Simulation summary

HSEsol run on SbS2 [C2/m], sheet, 2 layers finished: electron affinity = 3.33 eV
GGA-PBEsol run on KTaO3 [Amm2] finished: shear modulus (Hill average) = 128.6 GPa, Young's modulus (Hill average) = 318.7 GPa, Poisson's ratio (Hill average) = 0.239, longitudinal speed of sound in a polycrystal = 7.318 km/s, transverse speed of sound in a polycrystal = 4.284 km/s, elastic Debye temperature = 606.1 K; vs lab value: KTaO3 (Pm-3m): shear modulus 124 GPa, Young's modulus 316 GPa, Poisson's ratio 0.27; KTaO3 (cubic perovskite, Pm-3m): Debye temperature 594 K (from elastic constants, low-temperature limit)
r²SCAN run on AuIn₃SbSn [Pmm2], gallium dopant on a tin site, 1/4 substitution finished: lattice constant a = 4.630 Å, lattice constant b = 5.060 Å, lattice constant c = 6.915 Å, mean distance from the doped site to its 8 nearest neighbours = 2.932 Å, change in volume per atom = -2.525 %
MACE-MPA-0 (machine-learned potential) run on Ir₃Mn [I4/mmm], neutral nitrogen in an interstitial position, 32-atom supercell, Ir-rich conditions finished: defect formation energy = 2.28 eV
HSE run on Hf2MoPtSi2 [Pmn21], V substituting for Hf (9-fold site), 1 in 8 finished: density of states within about 0.4 eV of the Fermi level = 0.358 states/eV per atom
OFR2 run on BiRhS [P2₁3], nickel dopant on a rhodium site, x_Ni = 12.5% finished: calculated widest gap near the Fermi level = 0.225 eV, calculated gap between filled and empty levels = 0.000 eV
HSE06@PBE run on ordered W₀.₅Mo₀.₅O₃ [Pm], 2D sheet, 2L (remark: doubtful) finished: electron affinity = 7.54 eV
GGA-PBEsol run on BaBr₂O₆ [C2/c] finished: energy of formation = -0.83 eV/atom; vs lab value: formation enthalpy -752.7 kJ/mol (compiled standard thermochemical table)
r²SCAN run on Ta3Nb4Mn [P4/mmm], (110) surface, 6.8 Å film finished: mean distance to the nearest neighbour = 2.772 Å, distance between the film's outermost nuclei = 4.685 Å, shortest distance between two atoms = 2.678 Å
HSE run on GaGe₂Hf₃Ir₃ [P6̄2m], (101̄0) surface, 16.9 Å slab finished: work function = 4.13 eV
GGA-PBEsol run on ordered Mg₀.₅Hg₀.₂₅Zn₀.₂₅Se [I4̄2m], (100) surface, 11.9 Å slab finished: surface energy = 0.79 J/m2
GGA-PBEsol run on Au₂In [I4/mmm], copper dopant on a gold site, 1/18 substitution finished: substitution energy = 0.35 eV
r²SCAN run on GaTi₆Zn [P4/mmm], neutral zinc-on-titanium antisite (next to 4 Ga and 8 Ti), 32-atom host supercell finished: density of states within about 0.4 eV of the Fermi level = 1.075 states/eV per atom
r²SCAN+SOC run on ZrNb2N [P4/nmm], (100) surface, 9.8 Å film finished: density of states within about 0.2 eV of the Fermi level = 0.786 states/eV per atom
r²SCAN+rVV10 run on La2Pt3NiIn2 [P3m1], (11-20) surface, 9.1 Å film finished: density of states within about 0.2 eV of the Fermi level = 0.499 states/eV per atom
HSEsol run on AgAuPdSc [I4̄m2], neutral scandium-on-gold antisite, 32-atom host supercell finished: density of states within about 0.4 eV of the Fermi level = 0.358 states/eV per atom